compound; symmetry; case; method; volume [Å³ per atom]; experimental value
magnesium tin arsenide MgSnAs2; Pna2_1; -; LDA; 27.0; -
L21 AlCu2Ti; -; biaxial ε_∥ = +2%, (110) plane; PET-OMAD-S (machine-learned potential); 13.5; unstrained AlCu2Ti (Fm-3m): volume 13.66 Å³/atom (diffraction)
W-Nb compound W4Nb3; R-3m; -; r2SCAN; 16.7; -
rubidium lanthanum iodide Rb3LaI6; C2/m; -; optB88-vdW; 51.8; -
pyrite-type PbO2; Pa-3; -; PBEsol; 12.9; PbO2 (P42/mnm): volume 13.87 Å³/atom (diffraction)
yttrium selenide Y2Se3; C2/c; -; PBEsol; 27.8; -
TaHfSi2C4; P3m1; -; r2SCAN; 12.7; -
Lu-Cu-In compound LuCu4In; F-43m; -; r2SCAN; 15.0; -
W-Mo-Pt compound WMo2Pt; P4_2/mmc; -; MACE-MPA-0 (machine-learned potential); 15.7; -
indium gallium phosphide In2Ga5P7; I-4m2; -; PET-OMAD-S (machine-learned potential); 21.5; -
Mg-Sc-Cu compound MgSc2Cu; P4/mmm; -; PBEsol; 19.8; -
potassium scandium selenide KScSe2; R-3m; -; LAK; 26.7; -
α-Bi2SeO5; -; ε_[001] = +1.6%, uniaxial; MACE-MPA-0+D3(BJ) (machine-learned potential); 16.2; unstrained Bi2SeO5 (Aem2): volume 15.91 Å³/atom (293 K, diffraction)
Pt-Pd compound Pt5Pd3; R-3m; -; r2SCAN; 15.1; -
lithium lutetium scandium selenide Li3Lu2ScSe6; P-31m; -; MACE-MPA-0 (machine-learned potential); 22.0; -
Ca6ZrO8; Fm-3m; -; PET-OMat-S (machine-learned potential); 14.9; -
ordered Ge0.125Si0.875; I-42m; biaxial ε_∥ = +1%, (001) plane; r2SCAN; 20.7; -
strontium yttrium gold oxide Sr2YAuO6; Fm-3m; -; LDA; 13.5; -
Cs3RbAu2As2; Pm; -; PBEsol+D3(BJ); 30.9; -
SnCdAgNaO4; I-4; -; optB86b-vdW; 16.3; -
Sn2SiS2Se4; P3m1; -; rVV10; 24.3; -
CClN; Pmmn; -; LDA; 17.3; volume 21.63 Å³/atom (diffraction)
vanadium cadmium iodide VCdI4; C2/m; -; HSE06+D3(BJ); 32.3; -
ZnSeF; C2; biaxial ε_∥ = +2.4%, (001) plane; r²SCAN+D3(BJ)-ATM; 20.9; -